| Compound | Symmetry | System | Functional | Calculated band-gap energy [eV] | experiment |
|---|---|---|---|---|---|
| LiAgC2 | #187 | - | hybrid DFT (HSE06) | 2.4 | - |
| SrCaAs2 | #187 | - | HISS | 0.7 | - |
| LuIrF6 | #148 | - | B3LYP+SOC | 4.3 | - |
| Ba2PtSe | #166 | - | MS2 | 1.5 | - |
| HfTiSn2C4 | #156 | -1% biaxial strain in the (11-20) plane | hybrid DFT (HSE06) | 1.8 | - |
| Hg2Cd3S2Te3 | Imm2 | on the lattice of Hg2Zn3S2Te3 | HISS | 1.1 | - |
| Mg5S3SeTe | #44 | +4.5% shear strain between [100] and [010] | hybrid DFT (HSE06) | 2.5 | - |
| RbLi2PBr6 | R-3 | - | hybrid DFT (HSE06) | 3.6 | - |
| AlB2-type niobium diboride | - | - | WC+SOC | 0.0 | band gap 0 eV (a metal, no gap) |
| HfNi5 | #65 | +3% biaxial strain in the (100) plane | hybrid DFT (HSE06) | 0.0 | - |
| Li3Ga | #225 | -1.2% biaxial strain in the (110) plane | hybrid DFT (HSE06) | 0.0 | - |
| HfSe2Br2 | #12 | - | HSE03+SOC | 1.9 | - |
| PbHg4SeTe4 | #160 | - | hybrid DFT (HSE06) | 0.3 | - |
| VMoSi2C4 | #156 | - | hybrid DFT (HSE06) | 0.0 | - |
| LiZrPdIn | #216 | on the lattice of LiTiPdIn | DFT (PBEsol) | 0.9 | - |
| TlVOBr3Cl | P1 | - | hybrid DFT (HSE06) | 1.1 | - |